Calculated properties

Formula  Symmetry  Case  Functional  Remark  Highest-frequency Γ mode without LO–TO splitting [cm⁻¹]  expt.
NaH$_2$N  P-42$_1$m, #113  -1.5% biaxial strain parallel to (001), zero out-of-plane strain  LDA  without LO-TO splitting  3212  unstrained NaH2N (Fddd): highest zone-centre phonon = 3258 cm⁻¹ (powder, 295 K, Raman spectroscopy)